Calculated properties

We ran r2SCAN meta-GGA on monoclinic CsTe3I [P21] and found that its E_f is -0.70 eV per atom.
When orthorhombic Nd2Pd3Sb4 (neodymium palladium antimonide) [Pmma] is calculated with r2SCAN+rVV10, the calculated density is 8.71 g/cc, the energy relative to competing phases is 37 meV atom⁻¹ and the density of states at the Fermi energy is 0.39 per eV per atom.
We ran r2SCAN meta-GGA on BeH(BH4) [I212121] (remark: the crystal is unstable) and found that its energy required to liberate one H2 molecule is 0.05 eV per molecule.
When cubic intermetallic Fe3Au [Pm-3n] (double counting: fixed, bands: r2scan, kelvin: 600) is calculated with r2SCAN+DMFT at 600 K with a fixed double counting, paramagnetic, the gap in the paramagnetic DMFT spectral function is 0.0 eV, the max. long-lived local moment mz (DMFT, PM phase) is 2.29 Bohr magnetons and the maximum DMFT instantaneous local moment √⟨m_z²⟩ is 2.61 Bohr magnetons.
We ran r2SCAN meta-GGA on a (01-12)-oriented surface of rhombohedral CaNbO3 (calcium niobium oxide) [R3c] and found that its surface energy σ is 1.22 J m-2.
We ran r2SCAN+U on trigonal TiW2O6 (titanium tungsten oxide) [P3m1] and found that its calculated density is 8.59 g/cc and its energy relative to competing phases is 149 meV atom⁻¹.
When monoclinic NiRh2Sb3 (nickel rhodium antimonide) [P21/m] (NM calculation) is calculated with r2SCAN+rVV10, the computed Eg is 0.00 eV.
When triclinic Cu3SiO3 [P1] is calculated with r2SCAN meta-GGA, the magnetization M is 0.00 μB/atom.
When tetragonal Zr2FeSi2 (zirconium iron silicide) [P4/mbm] is calculated with r2SCAN meta-GGA, the magnetization M is 0.00 μB/atom.
When tetragonal intermetallic PtHg [P4/n] is calculated with r2SCAN meta-GGA, the G-modulus is 29 GPa and the Young's modulus E is 76 GPa.
We ran HSE06+D3 on monoclinic AgSbTe3 [C2/m] and found that its calculated density is 7.38 g/cc.
When CdBeO2 [Pbca] is calculated with r2SCAN meta-GGA, the atomic volume is 10.1 Å³/atom.
When orthorhombic ScHf3N5 (scandium hafnium nitride) [Pbam] is calculated with r2SCAN meta-GGA, the atomic volume is 12.0 Å³/atom.
We ran r2SCAN meta-GGA on rhombohedral Sr3TaO5 (strontium tantalum oxide) [R3] and found that its calculated density is 5.90 g/cc, its energy relative to competing phases is 80 meV atom⁻¹ and its cohesive energy of the solid is 6.10 eV per atom.
When tetragonal DyFeC (dysprosium iron carbide) [P42/mmc] is calculated with r2SCAN meta-GGA (remark: not an altermagnet), the degree of spin polarisation of a current flowing in the best direction is 0.00 %, the maximum altermagnetic spin splitting is 0.00 eV and the avg. altermagnetic splitting ΔE_avg is 0.000 eV.
When Li5Cr6O12 [C2/c] is calculated with r2SCAN+U, the E_f is -2.34 eV per atom.
We ran r2SCAN meta-GGA on a (101)-oriented surface of Co2Si-type Fe2P and found that its surface energy σ is 1.75 J m-2.
We ran r2SCAN meta-GGA on tetragonal Nb3Pd4C3 (niobium palladium carbide) [I4/mmm] and found that its E_f is -0.35 eV per atom.
As measured, VO (Fm-3m) has a density of 5.758 g/cm³. As measured, VO (cubic, Fm-3m) has a cohesive energy of 6.1555 eV per atom (0 K). When monoclinic VO (vanadium oxide) [C2/m] is calculated with r2SCAN meta-GGA, the calculated density is 5.46 g/cc, the energy relative to competing phases is 31 meV atom⁻¹, the cohesive energy of the solid is 5.99 eV per atom and the density of states at the Fermi energy is 0.68 per eV per atom.
We ran r2SCAN+DMFT at 600 K with a fixed double counting on monoclinic Nb4VTe4 (niobium vanadium telluride) [P2/m] (double counting: fixed, bands: r2scan, kelvin: 600) and found that its share of the density of states projected onto magnetic ions at the poorer gap edge in dynamical mean-field theory (0 if there is no gap or a wide band sets it) is 0.00 %.
In the lab, Fe2AlB2 (Cmmm) shows an ordered moment of 1 μB (orthorhombic AlFe2B2 type, powder, for Fe, magnetometry) and a saturation moment per atom of 0.5 μB (orthorhombic AlFe2B2 type, powder, SQUID magnetometry). We ran r2SCAN meta-GGA on Fe2AlB2 MAB phase and found that its maximum local magnetic moment is 1.56 Bohr magnetons, its magnetic polarization J is 0.77 T, its absolute DOS spin polarization at EF is 77 % and its energy of the lowest non-ferromagnetic order relative to the ferromagnetic state is 15 meV per magnetic atom.
When monoclinic InGaV2O6 (indium gallium vanadium oxide) [P2/c] is calculated with r2SCAN+U, the E_f is -2.29 eV per atom.
We ran r2SCAN+U on orthorhombic SrV2O5 (strontium vanadium oxide) [P212121] and found that its maximum local magnetic moment is 1.44 Bohr magnetons, its magnetic polarization J is 0.23 T and its energy of the lowest non-ferromagnetic order relative to the ferromagnetic state is 2 meV per magnetic atom.
When monoclinic ZrNSe [P21/m] is calculated with r2SCAN+rVV10, the E_f is -1.42 eV per atom.
We ran r2SCAN+rVV10 on triclinic Bi2NiSiS6 [P-1] and found that its calculated density is 5.10 g/cc, its energy relative to competing phases is 103 meV atom⁻¹ and its cohesive energy of the solid is 3.78 eV per atom.
We ran r2SCAN+rVV10 on hexagonal intermetallic Co2RhBi3 [P63/mcm] and found that its atomic volume is 20.1 Å³/atom.
When La5Ti3O12 [P21/c] is calculated with r2SCAN+U, the E_f is -3.53 eV per atom.
When tetragonal BaMgZrTe4 (barium magnesium zirconium telluride) [I-4] is calculated with r2SCAN+rVV10, the E_f is -1.18 eV per atom.
When trigonal CrPoI [P-3m1] is calculated with r2SCAN+rVV10, the maximum local magnetic moment is 3.42 Bohr magnetons, the magnetic polarization J is 0.00 T and the energy of the lowest non-ferromagnetic order relative to the ferromagnetic state is -17 meV per magnetic atom.
When CaLaCuSiN4 [C2/m] is calculated with the learned potential PET-MAD, at its own relaxed structure and not DFT's, the equilibrium volume predicted by a machine-learned interatomic potential is 14.12 Å³/atom, the formation energy ΔEf with structures relaxed and evaluated by a machine-learned interatomic potential is -1.005 eV per atom and the MLIP energy above competing phases (MLIP-relaxed structures) is 122 meV atom⁻¹.
When a (01-15)-oriented surface of rhombohedral Ta2Mo2C3 (tantalum molybdenum carbide) [R-3m] is calculated with r2SCAN meta-GGA, the surface energy σ is 2.15 J m-2.
We ran r2SCAN+rVV10 on a (110)-oriented surface of cubic BaCl2 and found that its surface energy σ is 0.37 J m-2.